Calculated properties

We ran DFT (LDA) on a neutral lithium interstitial defect in Ga4NAs3 in Amm2 (32-atom simulation cell, with respect to the elemental phases) (remark: doubtful: it includes the strain energy of another functional's geometry) and found that its E_form is -1.26 eV.

We ran DFT-r2SCAN on V substituting for Ti in HfTiSi in P31m (1 in 9) and found that its length of lattice vector a is 6.941 Å, its length of lattice vector c is 3.658 Å, its average of the 4 shortest interatomic distances from the doping site is 2.553 Å and its volume change per atom is -0.835 %.

When TiAlPt10P2 in I4/mmm is calculated with mBEEF, the DOS near EF (about ±0.4 eV) is 0.391 states/eV per atom and the ΔH_mix relative to TiPt5P (P4/mmm) and AlPt5P (P4/mmm) is 1.276 meV/atom.

When Mg substituting for V in V2CS in P63/mmc (1 in 16) is calculated with DFT-HSE06, the substitution energy is 1.10 eV.

We ran MACE-MPA-0 (machine-learned potential) on a (001)-oriented surface of rock-salt silver monochloride (t_film = 10.9 Å) and found that its surface energy per unit area is 0.14 J m⁻².

In the lab, BeSiN2 (Pna21) shows a volume of 8.36 Å³/atom (diffraction). When orthorhombic BeSiN2 in Pna21 is calculated with DFT-r2SCAN, the V/N is 8.4 A^3/atom.

We ran rMS-RPBEl on a (0001)-oriented surface of Ni3Au2In2 in R-3m (t_film = 20.0 Å) (remark: doubtful: it includes the strain energy of another functional's geometry) and found that its surface energy per unit area is 1.09 J m⁻².

When a two-dimensional (2D) nanosheet of ordered WSe0.5Te1.5 in Cm (4 layers thick) is calculated with MVS, the computed lowest direct bandgap is 0.407 eV.

We ran DD-r2SCANH on CsNaPH in P3m1 and found that its computed maximum bandgap in the neighbourhood of the Fermi energy is 2.769 eV and its computed E_LUMO − E_HOMO is 2.769 eV.

We ran r2SCAN-L on Te substituting for Cu in infinite-layer SrCuO2 in P4/mmm (1 in 8) (remark: doubtful: the average over energy may be far from the value at the Fermi level itself, and can even change the other way) and found that its DOS near EF (about ±0.4 eV) is 0.155 states/eV per atom.

We ran HSEsol on the (001) surface of CoCu2 in P2/m (6.2 Å film) and found that its computed energy band gap is 0.00 eV.

When K2LiRhF6 in Fm-3m is calculated with DFT-HSE06, the V/N is 13.2 A^3/atom.

We ran TASK on a (001)-oriented surface of LaSeO3F in P21/m (t_film = 6.7 Å) and found that its E_vac − E_CBM is 0.41 eV.

When the (100) surface of InGa2As2Sb in Imm2 (6.3 Å film) is calculated with DFT-PBEsol, the valence band maximum below the vacuum level is 4.79 eV.

We ran DFT-HSE06 on a neutral Te vacancy (site 1 of 2) in Cd2Hg2SeTe3 in Pmm2 (32-atom cell) and found that its computed maximum bandgap in the neighbourhood of the Fermi energy is 1.257 eV and its computed E_LUMO − E_HOMO is 1.257 eV.

We ran r2SCAN+rVV10 on Sn2TiTe3Se3 in P1 (remark: doubtful: it includes the strain energy of another functional's geometry) and found that its heat of formation is -0.48 eV/atom.

When the (001) surface of FeTi2O5 in Cmcm (5.0 Å film) is calculated with HISS, the E_vac − E_CBM is 2.19 eV.

When Ag8PdZnAl2 in P4mm (middle pair) is calculated with HISS, the DOS near EF (about ±0.4 eV) is 0.232 states/eV per atom.

When a zinc-on-iron substitution in HfCrFeAl in F-43m (1 out of 8) is calculated with DFT-r2SCAN, the substitution energy is 1.55 eV.

We ran DFT-HSE06 on a cobalt-on-palladium substitution in BaLaPd2Ga2 in P-3m1 (1 out of 8) and found that its substitution energy is 2.44 eV.

When a neutral oxygen interstitial defect in NiCu3 in P4/mmm (cell size N_atoms = 32) is calculated with r2SCAN+rVV10, the DOS near EF (about ±0.4 eV) is 0.657 states/eV per atom.

We ran DFT-r2SCAN on Na substituting for Mg in Mg2VO4 in Fd-3m (1 in 8) (remark: doubtful: it includes the strain energy of another functional's geometry) and found that its substitution energy is 1.64 eV.

When a (110)-oriented surface of NbNi2Al3 in P4/mmm (t_film = 6.0 Å) is calculated with DFT-PBEsol, the surface energy per unit area is 1.96 J m⁻².

When the (001) surface of PbO2 in Pnnm (8.5 Å film) is calculated with rev-vdW-DF2 (remark: doubtful: it includes the strain energy of another functional's geometry), the surface energy per unit area is 1.47 J m⁻².